Simulation summary

Compound & Symmetry & Method & Remark & Result & lab value \\
\hline
MnReV$_2$ & Fm-3m, #225 & DFT (r2SCAN) & - & largest atomic moment 2.65 μB; magnetisation 0.04 T; size of the spin polarisation at Fermi level 26 % & - \\
Ni$_6$SiO$_8$ & Fm-3m, #225 & r2SCAN+U & - & largest atomic moment 1.66 μB; magnetisation 0.00 T; lead of parallel spins over the best other order -96 meV per magnetic atom & - \\
RuSrO$_3$ & Pnma, #62 & DFT (r2SCAN) & - & largest atomic moment 1.13 μB; magnetisation 0.38 T; size of the spin polarisation at Fermi level 100 %; lead of parallel spins over the best other order 81 meV per magnetic atom & ordered moment = 1.4 μB (for Ru, neutron powder diffraction), saturation magnetisation = 0.201 T (orthorhombic perovskite, low-temperature value) \\
orthorhombic CrB & - & DFT (r2SCAN) & - & largest atomic moment 0.59 μB; magnetisation 0.00 T; size of the spin polarisation at Fermi level 0.00 %; lead of parallel spins over the best other order -7.7 meV per magnetic atom & - \\
Ti$_2$CoSrO$_6$ & Pmn2$_1$, #31 & r2SCAN+U & the magnetic order is undecided & largest atomic moment 2.59 μB; magnetisation 0.00 T; lead of parallel spins over the best other order 0.0 meV per magnetic atom & - \\
Mn$_2$GeSi & P2$_1$, #4 & DFT (r2SCAN) & - & largest atomic moment 2.38 μB; magnetisation 0.98 T; size of the spin polarisation at Fermi level 32 %; lead of parallel spins over the best other order 28 meV per magnetic atom & MnSi0.5Ge0.5 (alloy, B20 cubic chiral, P213): saturation moment per atom = 0.5 μB (high-field magnetization) \\
SnCu$_4$Mn & F-43m, #216 & DFT (r2SCAN) & - & largest atomic moment 4.25 μB; magnetisation 0.00 T; size of the spin polarisation at Fermi level 0.00 %; lead of parallel spins over the best other order -53 meV per magnetic atom & ordered moment = 4.7 μB (for Mn, at 22 K, by neutron diffraction) \\
GaCo$_4$FeMnSi & P4/mmm, #123 & DFT (r2SCAN) & - & largest atomic moment 3.05 μB; magnetisation 1.31 T; size of the spin polarisation at Fermi level 90 %; lead of parallel spins over the best other order 105 meV per magnetic atom & - \\
Cr$_3$O$_5$ & P-1, #2 & r2SCAN+U & - & largest atomic moment 2.41 μB; magnetisation 0.00 T; lead of parallel spins over the best other order -12 meV per magnetic atom & - \\
MnCa$_4$Ge & P4/nmm, #129 & DFT (r2SCAN) & - & largest atomic moment 3.87 μB; magnetisation 0.00 T; size of the spin polarisation at Fermi level 0.00 %; lead of parallel spins over the best other order -298 meV per magnetic atom & - \\
NbCdBa$_2$O$_6$ & Fm-3m, #225 & DFT (r2SCAN) & the magnetic order is undecided & largest atomic moment 0.15 μB; magnetisation 0.08 T; size of the spin polarisation at Fermi level 73 %; lead of parallel spins over the best other order 1 meV per magnetic atom & - \\
LiNi6O7 & C2/m & DFT (r2SCAN) & - & largest atomic moment 1.57 μB; magnetisation 0.00 T; size of the spin polarisation at Fermi level 0.00 %; lead of parallel spins over the best other order -75 meV per magnetic atom & - \\
In$_4$CoCa & Pmma, #51 & DFT (r2SCAN) & the magnetic order is undecided & largest atomic moment 0.71 μB; magnetisation 0.00 T; size of the spin polarisation at Fermi level 0.00 %; lead of parallel spins over the best other order -5 meV per magnetic atom & - \\
CrGa$_5$Mn$_4$Ag$_5$Te$_{15}$ & Cm, #8 & DFT (r2SCAN) & the magnetic order is undecided & largest atomic moment 4.35 μB; lead of parallel spins over the best other order -35 meV per magnetic atom & - \\
FeCoB & Fmmm & DFT (r2SCAN) & - & largest atomic moment 2.40 μB; size of the spin polarisation at Fermi level 59 %; lead of parallel spins over the best other order 102 meV per magnetic atom & - \\
BaGd2O4 & Pnma & DFT (r2SCAN) & - & largest atomic moment 6.85 μB; magnetisation 0.00 T; lead of parallel spins over the best other order -3 meV per magnetic atom & - \\